crystal	symmetry	system	theory	volume [Å^3/atom]	experiment
Mg2TeCl2	#164	-	rev-vdW-DF2	24.3	-
IrCu4Ag	#156	-	HISS	13.4	-
Zr2MnIn	#123	-	vdW-DF2	20.7	-
In3S4	#65	-1% [010] uniaxial strain	PET-MAD-S 1.6 (machine-learned potential)	22.6	unstrained In3S4 (Fd-3m): volume 22.02 Å³/atom (diffraction)
fcc Ar	Fm-3m	-	PET-MAD-S 1.6+D3(BJ) (machine-learned potential)	37.2	-
PbGe4SiN8	I-4	+0.8% uniaxial strain along [001]	HSE06 hybrid DFT	11.8	-
LaAg5S4	#12	-	DFT (PBEsol)	21.0	-
Nb2Co2SiGe	#115	-1.2% [001] uniaxial strain	r2SCAN meta-GGA	14.8	-
LaGaAsBi	#20	at 1 GPa	PET-OMat-S (machine-learned potential)	26.6	-
dilithium disulfide	#194	biaxially strained by +4.5% in the (0001) plane	HSE06 hybrid DFT	17.7	-
RhIn2	#62	-	r2SCAN meta-GGA	19.6	-
Na2CaSiSe4	#121	-	DFT (PBEsol)	25.8	-